PET-OMat-S (machine-learned potential) run on NiCu₂Al intermetallic (space group P2/m), (001) plane strained biaxially by +0.5% finished: average volume per atom = 12.1 Å³/atom
GGA-PBE run on cesium lead chloride (Cs₄PbCl₆) (space group R3̄c), (112̄0) plane strained biaxially by -2.4% finished: length of lattice vector a = 13.30 Å, lattice parameter c = 16.41 Å, mass density = 3.684 g/cm^3, average nearest-neighbor distance = 3.134 Å, minimum first-shell distance around Pb = 2.909 Å, longest Pb bond length in the first coordination shell = 2.930 Å; vs lab value: unstrained Cs4PbCl6 (R-3c): a = 13.182, c = 16.641 Å
GGA-PBE run on scheelite-type NaO4I (space group I41/a) finished: average volume per atom = 15.3 Å³/atom; vs lab value: volume = 14.18 Å³/atom (diffraction)
PET-OMAD-S (machine-learned potential) run on zirconium titanium oxide (ZrTiO₄) (space group P4̄m2), at 8 gigapascals finished: average volume per atom = 10.0 Å³/atom
PBE0 run on MgZn2S3 (space group P3m1), +3% biaxial strain in the (0001) plane, other dimensions held finished: calculated direct band gap = 4.128 eV
HSE06@PBE run on thallium bismuth sulfide (TlBiS₂) (space group R3̄m) finished: calculated direct band gap = 0.623 eV; vs lab value: band gap = 0.4 eV
GGA-PBE run on In3AlO6 (space group Cm), on the lattice of Ga3AlO6 finished: CBM effective mass = 0.21 m_e
r²SCAN run on CdZnSn4O10 (space group Amm2), on the lattice of MgZnSn4O10 finished: CBM effective mass = 0.25 m_e
GGA-PBEsol run on copper manganese selenide (CuMnSe₂) (space group R3̄m) finished: calculated electronic band gap = 0.00 eV
GGA-PBE run on LaGaAs2 (space group P3m1), at 4 GPa finished: average volume per atom = 29.0 Å³/atom
GGA-PBE run on Co₄Al₃Fe intermetallic (space group P4/mmm) finished: length of lattice vector a = 5.688 Å, lattice parameter c = 2.885 Å, mass density = 6.626 g/cm^3, average nearest-neighbor distance = 2.464 Å, minimum first-shell distance around Co = 2.452 Å, longest Co bond length in the first coordination shell = 2.885 Å
GGA-PBEsol run on bromargyrite (AgBr), (111) plane strained biaxially by -1% finished: total energy per atom referenced to zero strain = 0.507 meV atom⁻¹, average in-plane stress (tensile positive) = -0.357 GPa
GGA-PBEsol run on TlGaPAs (space group Pmm2), uniaxially strained by +2% along [001] finished: longest Ga bond length in the first coordination shell = 2.472 Å, average transverse strain = -0.660 %
GGA-PBEsol run on lithium lanthanum tungsten sulfide (LiLaW₂S₈) (space group I4̄) finished: heat of formation = -0.79 eV per atom
SevenNet-l3i5 (machine-learned potential) run on potassium bismuth niobium oxide (KBiNb₂O₆) (space group Amm2) (remark: without LO-TO splitting) finished: highest Γ-point phonon frequency = 540 cm-1
r²SCAN run on TiSi₂O₆ (space group C2), (100) plane strained biaxially by -1% finished: average volume per atom = 14.0 Å³/atom
GGA-PBE run on lithium copper tungsten oxide (Li₂CuW₂O₈) (space group P1̄) finished: largest local magnetic moment (spin contribution) = 0.598 μB; vs lab value: ordered moment = 0.65 μB (for Cu, 1.5 K, neutron powder diffraction)
GGA-PBE run on SnCdTeSe (space group P1), same cell size and shape as SnGeTeSe finished: average nearest-neighbor distance = 2.851 Å, mean first-shell distance ⟨R⟩ for the Cd site = 2.797 Å
MACE-MPA-0 (machine-learned potential) run on magnesium hafnium tin oxide (Mg₂HfSnO₆) (space group P4/mmm) finished: heat of formation = -2.20 eV per atom
GGA-PBE run on Ge₃Si₃N₈ (space group P6̄), (0001) plane strained biaxially by +1.5% finished: lowest zone-center optical phonon frequency (negative if imaginary) = 138.0 cm-1, ⟨ε∞⟩ = 4.764, direction-averaged n(0) = 2.183, Δn (ne − no) = -0.003
GGA-PBEsol run on manganese silver zinc nitride (Mn₆AgZnN₂) (space group P4/mmm) finished: DOS within ~0.2 eV of EF = 0.805 states/eV per atom, spin polarisation near the Fermi level = -21.45 %, largest local magnetic moment (spin contribution) = 2.734 μB
r²SCAN run on palladium cobalt silicide (PdCo₂Si₆) (space group P3̄m1) finished: DOS within ~0.2 eV of EF = 0.238 states/eV per atom
GGA-PBE run on magnesium zinc oxide (MgZn₃O₄) (space group P4̄3m), uniaxially strained by +1.5% along [001] finished: calculated direct band gap = 1.248 eV; vs lab value: MgZn3O4 (alloy, P63mc): band gap = 3.83 eV (film, optical absorption)
HSEsol run on SnGeO₄ (space group Cmmm), uniaxially strained by -3% along [001] finished: calculated electronic band gap = 2.98 eV
GGA-PBE run on anatase HfO2 (space group I41/amd) (remark: doubtful: it includes the strain energy of another functional's geometry) finished: heat of formation = -3.60 eV per atom; vs lab value: HfO2 (phase not stated): formation enthalpy = -271 kcal/mol (298 K)
GGA-PBEsol run on beryllium zinc sulfide (BeZnS₂) (space group R3m), +3% biaxial strain in (0001), no Poisson relaxation finished: lowest zone-center optical phonon frequency (negative if imaginary) = 112.6 cm-1, ⟨ε∞⟩ = 5.671, direction-averaged n(0) = 2.381, Δn (ne − no) = 0.000
GGA-PBEsol run on indium barium niobium oxide (InBa₂NbO₆) (space group P4/mmm) finished: average volume per atom = 14.2 Å³/atom
PBE+D3(BJ) run on LuOI (space group P4/nmm) (remark: without LO-TO splitting) finished: highest Γ-point phonon frequency = 543 cm-1
mBJ run on MgZn2Te3 (space group Imm2), +2% biaxial strain in the (001) plane finished: calculated direct band gap = 2.516 eV
GGA-PBEsol run on α-WO₃ (space group P4/nmm) finished: mass density = 6.907 g/cm^3, average nearest-neighbor distance = 1.837 Å, length of lattice vector a = 5.338 Å, lattice parameter c = 3.912 Å, shortest interatomic distance involving W = 1.773 Å; vs lab value: a = 5.25, c = 3.915 Å (tetragonal, above 700 °C); WO3 (P21/c): density = 7.16 g/cm³ (crystalline, approximate)
GGA-PBE run on hafnium zirconium oxide (Hf₃ZrO₈) (space group P4̄m2), (100) plane strained biaxially by +1% finished: hole conductivity effective mass (directional harmonic mean) = 1.274 m_e, total energy per atom referenced to zero strain = 1.516 meV atom⁻¹, average in-plane stress (tensile positive) = 2.388 GPa
LDA run on Sc2Ge2Te5 (space group P-3m1) finished: calculated electronic band gap = 0.70 eV